{"formula": "(H3O)MgAlF6", "sg": "No. 46", "xc": "r²SCAN+rVV10", "volume [Å³ per atom]": 10}
{"formula": "ordered Mg0.75Cd0.25Se", "sg": "No. 215", "xc": "HSE06 with spin-orbit coupling", "calculated band gap [eV]": 2.9}
{"formula": "thallium copper selenide TlCu3Se2", "sg": "No. 12", "xc": "HSE", "calculated band gap [eV]": 0.8}
{"formula": "MgTeO3", "sg": "No. 148", "xc": "r²SCAN+rVV10", "shear modulus [GPa]": 29, "Young's modulus [GPa]": 69}
{"formula": "titanium antimonide TiSb2", "sg": "No. 140", "xc": "r²SCAN", "net magnetic moment [μB per atom]": 0.0}
{"formula": "Ti3B5C", "sg": "No. 189", "xc": "r²SCAN", "density [g/cm³]": 4.65, "energy above competing phases [meV/atom]": 105, "cohesive energy [eV/atom]": 6.78, "states at Fermi level [per eV per atom]": 0.25}
{"formula": "double perovskite Cs2AgGaBr6", "xc": "HSEsol", "net magnetic moment [μB per atom]": 0.0}
{"formula": "NaAuSn intermetallic", "sg": "No. 62", "experimental value": "volume 22.83 Å³/atom (diffraction)", "xc": "r²SCAN", "volume [Å³ per atom]": 23}
{"formula": "orthorhombic Li2CoCl4 spinel", "xc": "r²SCAN+rVV10", "density [g/cm³]": 2.67, "energy above competing phases [meV/atom]": 14, "cohesive energy [eV/atom]": 3.59}
{"formula": "lithium iron molybdenum oxide LiFe2MoO6", "sg": "No. 146", "xc": "r²SCAN", "volume [Å³ per atom]": 10}
{"formula": "FePO4", "sg": "No. 82", "experimental value": "FePO4 (phase not stated): formation enthalpy -299.6 kcal/mol (298 K)", "xc": "r²SCAN+U", "formation energy [eV per atom]": -2.2}
{"formula": "TlAsTe2", "sg": "No. 166", "xc": "r²SCAN+rVV10", "density [g/cm³]": 7.33, "energy above competing phases [meV/atom]": 18, "cohesive energy [eV/atom]": 2.73}
{"formula": "NaTbSe2", "sg": "R-3m", "xc": "r²SCAN+rVV10", "volume [Å³ per atom]": 25}
{"formula": "Fe2Co4SiAs", "sg": "No. 123", "xc": "r²SCAN", "net magnetic moment [μB per atom]": 1.6}
{"formula": "nickel selenide NiSe", "sg": "No. 194", "xc": "r²SCAN", "spin polarisation of a current along its best direction [%]": 0.0, "largest altermagnetic splitting [eV]": 0.19, "mean altermagnetic splitting [eV]": 0.032, "lead of the best altermagnetic order over the best other [meV per magnetic atom]": 34.6}
{"formula": "cerium magnesium arsenide Ce2Mg8As7", "sg": "No. 166", "xc": "r²SCAN", "remark": "the magnetic order is undecided", "net magnetic moment [μB per atom]": 0.0}
{"formula": "Na2Mg2Si2O7", "sg": "C2", "xc": "r²SCAN", "density [g/cm³]": 2.60, "energy above competing phases [meV/atom]": 41, "cohesive energy [eV/atom]": 5.47}
{"formula": "rubidium aluminum hydride RbAlH2", "sg": "No. 62", "xc": "DD-RSH-CAM with spin-orbit coupling", "calculated band gap [eV]": 2.1}
{"formula": "VRh3Ir4 intermetallic", "sg": "No. 123", "xc": "r²SCAN", "shear modulus [GPa]": 193.9, "Young's modulus [GPa]": 486}
{"formula": "thallium tin telluride Tl2SnTe2", "sg": "No. 8", "xc": "LDA", "net magnetic moment [μB per atom]": 0.0}
{"formula": "W5Sb2S11Br2", "sg": "No. 1", "xc": "GGA-PBE", "net magnetic moment [μB per atom]": 0.0}
{"formula": "BaLaNiRuO6", "sg": "R3", "xc": "r²SCAN+U", "largest atomic moment [μB]": 1.68, "magnetisation [T]": 0.00, "lead of parallel spins over the best other order [meV per magnetic atom]": -25}
{"formula": "sodium magnesium aluminum fluoride NaMgAlF6", "sg": "No. 8", "xc": "r²SCAN", "net magnetic moment [μB per atom]": 0.0}
{"formula": "Bi2O2Se", "sg": "No. 164", "experimental value": "Bi2O2Se (I4/mmm): formation enthalpy -437.7 kJ/mol, or -0.9072 eV/atom (298 K, temperature dependence of measured decomposition pressure)", "xc": "HSE06+D3", "formation energy [eV per atom]": -0.9}